Computed values

Task: estimate the HSE06 result for trigonal LiTlTiF₆ [No. 149].
Answer: average volume per atom 16.3 Å3/atom

Q: What does PBEsol give for antifluorite lithium sulfide [No. 225]?
A: The isotropic shear modulus μ (Hill approximation) is 33.66 GPa, the Hill Young's modulus EH is 79.76 GPa, the second-order elastic constant C11 is 85.95 GPa, the second-order elastic constant C12 is 20.29 GPa and the second-order elastic constant C44 is 34.22 GPa.

Task: estimate the HSE06 result for triclinic RbKC₂ [No. 2].
Answer: relative energy vs. Pmmn ordering 19.27 meV/atom

Task: estimate the HSE06 result for CsSrBi [P4/nmm] (at 3 GPa).
Answer: relative volume variation -14.01 %

Q: What does B3LYP give for monoclinic SrMoWS₆ [No. 12]?
A: The computed band gap is 1.53 eV.

Task: estimate the PBEsol result for hexagonal Ca₂Ag [No. 189].
Answer: average volume per atom 29.4 Å3/atom

Task: estimate the BLYP result for ZnInPTe [R3m].
Answer: bulk elastic modulus 42 GPa

Task: estimate the revM11 result for orthorhombic SrMgSi [No. 62] (under uniaxial strain of -2% in the [100] direction) (remark: doubtful).
Answer: computed lowest direct band-gap energy E_dir 4.174 eV

Task: estimate the HSE06 result for monoclinic ZnV₂O₆ (zinc metavanadate) [No. 5] (under uniaxial strain of -3% in the [100] direction).
Answer: computed band gap 4.00 eV
In the lab, ZnV2O6 (C2) shows an optical gap of 2.09 eV (from a Tauc plot for an indirect gap, at an unstated temperature, by diffuse reflectance, on a powder).

Task: estimate the r2SCAN result for tetragonal Cs₂TaOBr₅ [No. 107].
Answer: harmonic average of the effective mass of holes over crystal directions 1.314 m₀

Task: estimate the PBEsol result for AgGa6Sn [Cmmm] (Cmmm order).
Answer: average DOS within approximately ±0.4 eV of the Fermi level 0.371 states/eV per atom

Task: estimate the N12 result for CmPt2 [Fd-3m] (at 12 GPa).
Answer: average volume per atom 17.7 Å3/atom

Q: What does PBEsol give for Mg3Pt3Zn2 [Immm] (+1.5% biaxial strain in the (001) plane)?
A: The average volume per atom is 15.2 Å3/atom.

Q: What does PBEsol give for trigonal HfV₃In₂C₂ [No. 156]?
A: The enthalpy of formation is -0.47 eV atom⁻¹.

Q: What does HSE06 give for trigonal LiCrTe₂ [No. 164]?
A: The total magnetic moment per atom is 0.75 μB per atom.

Task: estimate the r2SCAN+rVV10 result for ZrSn2S6 [P-31c] (remark: doubtful: it includes the strain energy of another functional's geometry).
Answer: enthalpy of formation -0.95 eV atom⁻¹